compound & symmetry & system & functional & computed bandgap [eV] & measured \\
\hline
cubic SnPbO3 & Pm-3m & external pressure of 5 GPa & DFT (LDA) & 2.03 & SnPbO3 (Fd-3m) at ambient pressure: band gap 2.8 eV (powder, UV-vis diffuse reflectance) \\
Pb2SSe & Imma & - & HSE06@PBE & 0.47 & PbS0.5Se0.5 (alloy, Fm-3m): band gap 0.33 eV (300 K) \\